| formula | space group | case | method | calculated band-gap energy [eV] | experiment |
|---|---|---|---|---|---|
| BeTe7Zn6 | R3, No. 146 | - | DFT-HSE06 | 2.45 | - |
| Ca5P8 | C2/m, No. 12 | - | DSH | 1.97 | - |
| C20H12N4S4 | C2/c | at 3 GPa | GW (G0W0 from r2SCAN) | 2.46 | - |
| Cl2HTl | P21/m, No. 11 | - | DD-RSH-CAM | 5.47 | - |
| Fe2Na2OSe2 | I4/mmm, No. 139 | udud magnetic order | BLYP | 0.00 | - |
| ordered CrSb0.25P1.75 | P1, No. 1 | at p = 5 GPa | DFT-r2SCAN | 0.00 | - |
| ordered Mo0.25W0.75S2 | Imm2, No. 44 | under uniaxial strain of -1.5% in the [100] direction | DFT (LDA) | 0.92 | Mo0.25W0.75S2 (alloy, P63/mmc): band gap 2.27 eV (1 layer, 300 K, scanning tunnelling spectroscopy) |
| Br5Lu2 | P21/m, No. 11 | under uniaxial strain of -1.5% in the [010] direction | HSE06+D3(BJ) | 0.00 | - |
| Pt5SbSn | P4/mmm, No. 123 | at p = 12 GPa | DFT-PBEsol | 0.00 | - |
| N2O8SrTi | C2/c, No. 15 | (100)-plane biaxial strain: -3.6% | CAM-B3LYP | 7.05 | - |
| Ag4Mg5Tl | P4/mmm | +1.5% biaxial strain in the (001) plane | vdW-DF3-opt2 | 0.00 | - |
| CuFe4Hf | F-43m, No. 216 | - | DFT-HSE06 | 0.00 | - |